First-principles data

[r²SCAN] monoclinic cadmium metasilicate in No. 15: volume = 12.2 Å³ per atom [experiment: CdSiO3 (P21/c): volume = 12.62 Å³/atom (293 K, diffraction)]
[r²SCAN] hexagonal PrPt5 in No. 191: interband ε2 (3 eV) = 15, interband ε2 (5 eV) = 7.2
[r²SCAN] CrMn5Fe2 in I4/mmm: electrons per atom (filled shells, Cr 3d) = 5.0, band centre from the Fermi level (filled shells, Cr 3d) = -2.79 eV, electrons per atom (filled shells, Mn 3d) = 5.7, band centre from the Fermi level (filled shells, Mn 3d) = -3.02 eV, electrons per atom (filled shells, Fe 3d) = 6.8, band centre from the Fermi level (filled shells, Fe 3d) = -2.33 eV
[HSE06] laurionite-type strontium hydroxide iodide: theoretical least direct gap = 4.87 eV, theoretical band gap with spin-orbit coupling = 4.72 eV, theoretical least direct gap with spin-orbit coupling = 4.72 eV
[r²SCAN] Ag2MgInF7 in Imma: elastic constant (C11) = 141 GPa, elastic constant (C12) = 67.8 GPa, elastic constant (C13) = 53.5 GPa, elastic constant (C22) = 104 GPa, elastic constant (C23) = 55.7 GPa, elastic constant (C33) = 86.7 GPa
[r2SCAN+rVV10] triclinic C10H10CrO5S in No. 2: formation energy = -0.35 eV per atom
[r2SCAN+rVV10] triclinic C20H22N2O10 in No. 2: formation energy = -0.44 eV per atom
[r²SCAN] orthorhombic NiZr6N4 in No. 63: states at the Fermi level = 0.45 per eV per atom
[r2SCAN+U] triclinic potassium manganese(II) phosphate in No. 2: net magnetic moment = 0.00 μB per atom
[r2SCAN+rVV10] NaGdPo2 in R-3m: largest spin moment within a sphere = 7.05 μB
[r²SCAN] La2IrZn3 in Cm: volume = 21.5 Å³ per atom
[r2SCAN+rVV10] monoclinic Ca4AsI5 in No. 12: electrons per atom (filled shells, As 4s) = 1.8, band centre from the valence band top (filled shells, As 4s) = -8.90 eV, electrons per atom (filled shells, As 4p) = 5.1, band centre from the valence band top (filled shells, As 4p) = -0.65 eV, electrons per atom (filled shells, I 5p) = 5.7, band centre from the valence band top (filled shells, I 5p) = -2.67 eV
[HSE06] crocoite (lead(II) chromate): theoretical band gap = 2.85 eV [experiment: band gap = 2.3 eV]
[r²SCAN] triclinic Ti13Ni2 in No. 2: resistivity times mean free path along worst axis = 27.4 ×10⁻¹⁶ Ω m²
[r2SCAN+rVV10 shifted to the HSE06 gap] trigonal Cu3Mg(OH)6Cl2 in No. 164: refractive index at long wavelengths = 1.74, electronic permittivity = 3.01, refractive index at 589 nm = 1.76, birefringence at long wavelengths = 0.005, birefringence at 589 nm = 0.002, Abbe number = 36
[r2SCAN+rVV10] zero-dimensional perovskite Cs4SnBr6: bulk modulus = 14 GPa
[HSE06] monoclinic Sr2LaAgSe4 in No. 10: theoretical least direct gap = 2.17 eV, theoretical band gap with spin-orbit coupling = 1.70 eV
[r²SCAN] orthorhombic Co3Ga in No. 59: unscreened plasma energy of free electrons = 5.91 eV, least unscreened plasma energy over polarisations = 5.53 eV, lowest plasmon = 15.01 eV, plasmonic quality −ε1/ε2 at 633 nm = 0.67, sunlight absorbed by an opaque piece = 31 %, daylight through a 10 nm film = 24 %
[r2SCAN shifted to the HSE06 gap] zinc-blende GeSi in No. 216: direct absorption at 589 nm = 0.00 per μm, efficiency of an ideal solar cell 0.5 μm thick by direct absorption = 3.4 %
[r²SCAN] cubic plutonium phosphide in No. 225: formation energy = -1.49 eV per atom [experiment: formation enthalpy = -318 kJ/mol (298 K)]
[r²SCAN] Sc3Ir2PdAl3 in P-62m: interband ε2 (3 eV) = 15, interband ε2 (5 eV) = 7.5
[r²SCAN] tetragonal Zr3Mn2Ga in No. 123: net magnetic moment = 0.00 μB per atom
[r2SCAN+rVV10] monoclinic Tl2Y2TiS6 in No. 12: energy above hull = 47 meV/atom, cohesive energy = 4.97 eV/atom, density = 4.88 g/cm³, formation energy with spin-orbit coupling = -1.601 eV/atom
[r²SCAN] monoclinic La2CoGe in No. 11: electrons per atom (filled shells, La 5d) = 2.2, band centre from the Fermi level (filled shells, La 5d) = -1.70 eV, electrons per atom (filled shells, La 4f) = 0.2, band centre from the Fermi level (filled shells, La 4f) = -1.22 eV, electrons per atom (filled shells, Co 3d) = 7.8, band centre from the Fermi level (filled shells, Co 3d) = -1.96 eV